[PET-OMAD-S (machine-learned potential)] Mg-Rh-Zn compound MgRhZn (space group I4mm): lowest Γ-point phonon frequency excluding acoustic modes (imaginary reported as negative) = 167.9 cm^-1
[r²SCAN+D4] Sr6Ca2N4Se (space group R3m): volume = 26.5 Å^3/atom
[PET-OMAD-S (machine-learned potential)] CaSiAs2 (space group I-42d): volume = 23.6 Å^3/atom
[HISS] Sr-Cu-Zn-Ga compound SrCuZnGa (space group R3m): density of states N(E) averaged over approximately EF ± 0.2 eV = 0.489 states/eV per atom, mean Fermi velocity ⟨vF⟩ = 5.635 10⁵ m/s
[MACE-MPA-0 (machine-learned potential)] LaRuRh2B (space group P4/mmm): volume = 15.6 Å^3/atom
[r²SCAN+D4] beta-InSe, +1% uniaxial strain along [11-20], other dimensions held: energy difference ΔE with respect to the unstrained lattice = 0.625 meV/atom, uniaxial stress (+ tensile, − compressive) = 0.664 GPa
[optB88-vdW] ZrCuGa2 (space group P4/nmm): density of states N(E) averaged over approximately EF ± 0.2 eV = 0.387 states/eV per atom
[r2SCAN] Mg-Zn-Al compound MgZnAl (space group P-62m): volume = 17.5 Å^3/atom
[HSE06] CsBrCl2 (space group R-3m): volume = 35.2 Å^3/atom
[PBEsol] wurtzite BP (space group P63mc), +1.6% uniaxial strain along [0001]: lowest Γ-point phonon frequency excluding acoustic modes (imaginary reported as negative) = 213.8 cm^-1, Tr(κL)/3 at 300 K = 402.3 W/mK, lattice thermal conductivity κ⊥ (normal to c) at 300 K = 437.4 W/mK, c-axis κ_lat at 300 K = 332.1 W/mK, Tr(κL)/3 at 300 K with zero isotopic mass variance = 441.1 W/mK [observed: unstrained BP (F-43m): thermal conductivity = 540 W/(m K); unstrained BP (cubic, F-43m): thermal conductivity = 500 W/(m K) (298 K); unstrained BP (zincblende, F-43m): thermal conductivity = 4.6 W/(cm K)]
[r2SCAN] SrAgGe3 (strontium silver germanide) (space group I4mm): resistivity ρ at 300 K = 30.4 μΩ·cm
[DD-r²SCANH] LiKMoO4 (space group I-4), on the lattice of LiAgMoO4: calculated energy band gap = 8.25 eV
[r2SCAN] Ta-Ni-Al compound Ta2NiAl3 (space group P63/mmc): resistivity ρ at 300 K = 17.7 μΩ·cm
[PBEsol] Ba2GeO4 (space group Ama2): formation energy per atom = -2.50 eV/atom
[SevenNet-l3i5 (machine-learned potential)] MgAgSe2O6 (space group C2/m), +2.4% uniaxial strain along [100] (remark: without LO-TO splitting): ω_max(Γ) = 851 cm^-1
[PBEsol] AgIn5 (space group P4/mmm): K0 = 50 GPa
[rSCAN] Ti2N2O (space group I4/mmm): calculated lowest direct band-gap energy E_dir = 1.348 eV
[HSE06] TiAlGe (titanium aluminum germanide) (space group P-62m), on the lattice of ScAlGe: magnetic moment per atom = 0.28 μB per atom
[PET-MAD-S 1.6 (machine-learned potential)] Rb2CaF4 (rubidium calcium fluoride) (space group I4/mmm): formation energy per atom = -3.50 eV/atom
[r2SCAN] KSeO2F (space group P21/m), +0.8% uniaxial strain along [100]: lowest Γ-point phonon frequency excluding acoustic modes (imaginary reported as negative) = 47.64 cm^-1
[PBEsol] Al4GaP3Se3 (space group Pmm2): volume = 22.2 Å^3/atom
[PBEsol] ZrGe (space group Fm-3m): density of states N(E) averaged over approximately EF ± 0.2 eV = 0.250 states/eV per atom, mean Fermi velocity ⟨vF⟩ = 4.722 10⁵ m/s, orientationally averaged unscreened plasma frequency = 2.725 eV, orientation-averaged ρλ product = 34.18 10⁻¹⁶ Ω m²
[LDA] Ta2Se3 (tantalum selenide) (space group P21/m), -3% biaxial strain in the (010) plane: volume = 18.3 Å^3/atom
[PBEsol] In2Ga3As4Bi (space group I-4m2) (remark: metallic, and in good metals electrons carry most of the heat; the lattice part leaves out scattering by electrons, so may be too high): lowest Γ-point phonon frequency excluding acoustic modes (imaginary reported as negative) = 14.01 cm^-1, Tr(κL)/3 at 300 K = 2.790 W/mK, lattice thermal conductivity κ⊥ (normal to c) at 300 K = 3.626 W/mK, Tr(κL)/3 at 300 K with zero isotopic mass variance = 2.814 W/mK
[PET-OMAD-S (machine-learned potential)] HgZn2Sn2Te5 (mercury zinc tin telluride) (space group Imm2): lowest Γ-point phonon frequency excluding acoustic modes (imaginary reported as negative) = -66.65 cm^-1
[PET-MAD-S 1.6 (machine-learned potential)] Au-Cd compound Au2Cd3 (space group R-3m) (remark: doubtful: it relaxed to a cell whose proportions differ from the given one's by over 8%): lowest Γ-point phonon frequency excluding acoustic modes (imaginary reported as negative) = 33.82 cm^-1
[MACE-MPA-0 (machine-learned potential)] Zr-Ir-Zn-In compound ZrIrZnIn (space group F-43m): volume = 17.6 Å^3/atom
[r2SCAN] baddeleyite-type ScOF: length of lattice vector a = 5.167 Å, lattice parameter b = 5.146 Å, cell length c = 5.236 Å, mass per unit volume = 3.870 g/cm³, avg. NN distance rNN = 2.087 Å, angle β between the conventional lattice vectors a and c = 99.80 deg [observed: a = 5.167, b = 5.147, c = 5.248 Å (experimental cell quoted from Mater. Res. Bull. 14, on the paper's own axes)]
[PET-OMat-S (machine-learned potential)] Mo-Mn-Pt compound MoMn2Pt (space group P4/mmm): formation energy per atom = -0.17 eV/atom
[r2SCAN] Au2In2BiSb (gold indium bismuth antimonide) (space group R3m): lowest Γ-point phonon frequency excluding acoustic modes (imaginary reported as negative) = 28.01 cm^-1
[PBEsol] CsMg4Sb3 (space group P4/mmm), at 2 GPa: lowest Γ-point phonon frequency excluding acoustic modes (imaginary reported as negative) = 56.06 cm^-1
[HSE06] W8AlB3 (tungsten aluminum boride) (space group P422): calculated energy band gap = 0.00 eV